{"formula": "MnPt₂", "sg": "No. 141", "xc": "OFR2", "remark": "doubtful: it includes the strain energy of another functional's geometry", "heat of formation [eV atom⁻¹]": -0.44}
{"formula": "Sc₃Ti₅N₈", "sg": "No. 166", "xc": "N12", "remark": "doubtful: it includes the strain energy of another functional's geometry", "heat of formation [eV atom⁻¹]": -1.68}
{"formula": "FeNi₃S₄", "sg": "No. 215", "xc": "LDA", "remark": "doubtful: it includes the strain energy of another functional's geometry", "heat of formation [eV atom⁻¹]": -0.59}
{"formula": "C₇H₆As₂", "sg": "No. 4", "xc": "r2SCAN+D3(BJ)", "heat of formation [eV atom⁻¹]": 0.09}
{"formula": "TiNbV₂Pd₁₂", "sg": "No. 139", "xc": "MACE-MPA-0 (machine-learned potential)", "heat of formation [eV atom⁻¹]": -0.38}
{"formula": "MgSnSTe", "sg": "No. 38", "xc": "vdW-DF-cx", "remark": "doubtful: it includes the strain energy of another functional's geometry", "heat of formation [eV atom⁻¹]": -0.73}
{"formula": "MgMoIr₂", "sg": "No. 123", "xc": "GGA-PBEsol", "heat of formation [eV atom⁻¹]": -0.32}
{"formula": "PdCo₂Ge₂", "sg": "No. 127", "xc": "r²SCAN", "heat of formation [eV atom⁻¹]": -0.11}
{"formula": "Sb2Te3", "sg": "R-3c", "xc": "r2SCAN+rVV10", "remark": "doubtful: it includes the strain energy of another functional's geometry", "heat of formation [eV atom⁻¹]": 0.00, "experiment": "Sb2Te3 (R-3m): formation enthalpy = -58.9 kJ/mol (at 298 K, by electromotive force measurements)"}
{"formula": "V₄TaC₅", "sg": "No. 87", "xc": "MS0", "remark": "doubtful: it includes the strain energy of another functional's geometry", "heat of formation [eV atom⁻¹]": -0.40}
{"formula": "PbGeSO₆", "sg": "No. 149", "xc": "HSE06", "heat of formation [eV atom⁻¹]": -1.23}
{"formula": "In₄BiAs₂Sb", "sg": "No. 21", "case": "C222 order", "xc": "MACE-MPA-0 (machine-learned potential)", "heat of formation [eV atom⁻¹]": -0.12}
{"formula": "SnPt₂Se₆", "sg": "No. 12", "xc": "HSE06+D3(BJ)", "remark": "doubtful: it includes the strain energy of another functional's geometry", "heat of formation [eV atom⁻¹]": -0.45}
{"formula": "VMoB₂", "sg": "No. 9", "xc": "r2SCAN+rVV10", "remark": "doubtful: it includes the strain energy of another functional's geometry", "heat of formation [eV atom⁻¹]": -0.73}
{"formula": "HfAg₅", "sg": "No. 123", "xc": "TPSS", "heat of formation [eV atom⁻¹]": 0.02}
{"formula": "CdGeS₂", "sg": "No. 123", "xc": "LAK", "heat of formation [eV atom⁻¹]": -0.44}
{"formula": "Sc₂CoNiO₆", "sg": "No. 14", "xc": "N12", "remark": "doubtful: it includes the strain energy of another functional's geometry", "heat of formation [eV atom⁻¹]": -2.14}
{"formula": "orthorhombic Cu2GeSe3", "sg": "Imm2", "xc": "PET-OMat-S (machine-learned potential)", "heat of formation [eV atom⁻¹]": -0.24, "experiment": "formation enthalpy = -174.5 kJ/mol, or -0.3014 eV/atom (298 K, EMF)"}
{"formula": "Cu₂TlIn₅P₄S₄", "sg": "No. 121", "xc": "r²SCAN", "heat of formation [eV atom⁻¹]": -0.43}
{"formula": "ordered Y₂Co₂In₀.₅Ga₀.₅", "sg": "No. 5", "case": "spins ferromagnetic", "xc": "r²SCAN", "heat of formation [eV atom⁻¹]": -0.29}
{"formula": "SrPt4Bi6", "sg": "C2/c", "xc": "GGA-PBEsol", "heat of formation [eV atom⁻¹]": -0.33}
{"formula": "Y2Ni3TlGe4", "sg": "P-4m2", "xc": "HSE06", "heat of formation [eV atom⁻¹]": -0.56}
{"formula": "C₁₀H₁₀I₂N₂Pd", "sg": "No. 12", "xc": "rVV10", "remark": "doubtful: the cell isn't fully relaxed", "heat of formation [eV atom⁻¹]": -0.15}
{"formula": "Hf2NbSnS8", "sg": "P2/m", "xc": "r2SCAN+D3(BJ)", "heat of formation [eV atom⁻¹]": -1.36}